First-principles data

Q: What does hybrid DFT (HSE06) give for alpha-Y2Si2O7 [P-1] (+1% uniaxial strain along [001])?
A: The calculated smallest direct gap is 6.682 eV.

Task: estimate the mBJ result for In₃PAsSb [Pm, no. 6] (-2% (001) biaxial strain).
Answer: calculated smallest direct gap 0.232 eV

Task: estimate the evGW@r2SCAN result for TlRbLa₂O₄ [P-6m2, no. 187] (keeping the CsRbLa₂O₄ lattice).
Answer: calculated smallest direct gap 3.649 eV

Task: estimate the hybrid DFT (HSE06) result for Pb3ZnS4 [P4/mmm] (on the lattice of Pb3CdS4).
Answer: calculated smallest direct gap 0.920 eV

When unstrained CdSe (P63mc) is measured, the band gap is 1.74 eV (300 K).
Q: What does OFR2 give for wurtzite CdSe [P63mc] (-2.4% uniaxial strain along [1-100])?
A: The calculated smallest direct gap is 0.739 eV.

Task: estimate the BLYP result for Pb₄Sn₂S₃Se₃ [Cm, no. 8].
Answer: calculated smallest direct gap 0.296 eV

Task: estimate the evGW@r2SCAN result for GaAlPAs [Pmm2] (-1% biaxial strain in the (001) plane).
Answer: calculated smallest direct gap 2.359 eV

Q: What does sX-LDA give for CoSnTe [P21/c] (on the lattice of RhSnTe) (remark: doubtful: the gap is so narrow that the bands may be crossed or inverted)?
A: The calculated smallest direct gap is 0.102 eV.

In experiments on C5H6IN3O2 (P212121) at ambient pressure, the optical gap is 2.53 eV (UV-Vis transmission cutoff).
Q: What does MN12-SX give for C₅H₆IN₃O₂ [P2₁2₁2₁, no. 19] (under 0.5 GPa pressure)?
A: The calculated smallest direct gap is 2.536 eV.

Task: estimate the DD-r2SCANH result for C₂H₁₂N₁₂O₄ [C2/c, no. 15] (under 3 GPa pressure).
Answer: calculated smallest direct gap 4.681 eV

Q: What does hybrid DFT (HSE06) give for Lu₂HfN₂S₂ [I4/mmm, no. 139]?
A: The calculated smallest direct gap is 1.769 eV.

As measured, unstrained SiO2 (P42/mnm) has an optical gap of 8.75 eV (single crystal, 290 K, optical absorption threshold).
Task: estimate the GLLB-SC result for high quartz (SiO₂) (under uniaxial strain of -1.6% in the [0001] direction).
Answer: calculated smallest direct gap 10.05 eV

Task: estimate the hybrid DFT (HSE06) result for WInO₄ [P-3m1, no. 164] (-3% (10-10) biaxial strain).
Answer: calculated smallest direct gap 4.747 eV, energy relative to the unstrained cell 6.667 meV/atom and mean in-plane stress, positive in tension -1.717 GPa

Q: What does r2SCAN+D3(BJ) give for CH₈N₄O₄Se [P-1, no. 2]?
A: The calculated smallest direct gap is 4.935 eV.

Task: estimate the TM result for RbMgLiTe2 [I-4m2].
Answer: calculated smallest direct gap 2.643 eV

Q: What does rVV10 give for C₁₇H₂₂O₅S [P1, no. 1] (under 6 GPa pressure)?
A: The calculated smallest direct gap is 2.933 eV.

Q: What does WC give for Rb₂MgCdF₆ [Fm-3m, no. 225] (+2% (001) biaxial strain)?
A: The calculated smallest direct gap is 4.835 eV.

Task: estimate the r2SCAN+rVV10 result for CSe₂ [Pa-3, no. 205].
Answer: calculated smallest direct gap 2.700 eV

Q: What does evGW0@r2SCAN give for MgTiF₆ [R-3, no. 148]?
A: The calculated smallest direct gap is 10.04 eV.

Task: estimate the GW (G0W0@HSE06) result for C₄H₆N₂Te₂Ge [Pmmn, no. 59] (under 1 GPa pressure).
Answer: calculated smallest direct gap 4.891 eV

Task: estimate the hybrid DFT (HSE06) result for CdZnS₂ [P4/mmm, no. 123] (keeping the CdZnSe₂ lattice) (remark: doubtful).
Answer: calculated smallest direct gap 1.267 eV

Task: estimate the WC result for CdTaNO₂ [P4mm, no. 99].
Answer: calculated smallest direct gap 0.543 eV

Task: estimate the N12-SX result for InIrF₆ [R-3, no. 148].
Answer: calculated smallest direct gap 3.583 eV

Task: estimate the B1WC result for SrAg₂Te₂ [C2/c, no. 15].
Answer: calculated smallest direct gap 1.800 eV

Task: estimate the QSGW result for Cs₂LiNF₆ [Fm-3m, no. 225] (under 9 GPa pressure).
Answer: calculated smallest direct gap 6.277 eV

Experimentally, Tl2S (R-3) has a band gap of 1.2 eV.
Task: estimate the hybrid DFT (HSE06) result for Tl₂S [P-3m1, no. 164].
Answer: calculated smallest direct gap 0.862 eV

Q: What does evGW0@r2SCAN give for SnPtS3Se [Pm]?
A: The calculated smallest direct gap is 2.264 eV and the median energy of the optical transitions is 4.849 eV.

Q: What does DFT (r2SCAN) give for CaV₂O₆ [C2/m, no. 12] (+1.2% (001) biaxial strain)?
A: The calculated smallest direct gap is 3.156 eV.

Task: estimate the DD-PBE0 result for LiTiIrSn [F-43m, no. 216].
Answer: calculated smallest direct gap 1.818 eV

Task: estimate the GW (G0W0@r2SCAN) result for HgMg₄Se₂Te₃ [R3m, no. 160].
Answer: calculated smallest direct gap 1.827 eV

Q: What does r2SCAN0 give for LaYSn₂Sb₂O₁₂ [P31m, no. 157] (+1.5% (0001) biaxial strain)?
A: The calculated smallest direct gap is 4.509 eV.

Q: What does DSH give for PbAs₂O₂F₈ [P-1, no. 2]?
A: The calculated smallest direct gap is 7.531 eV.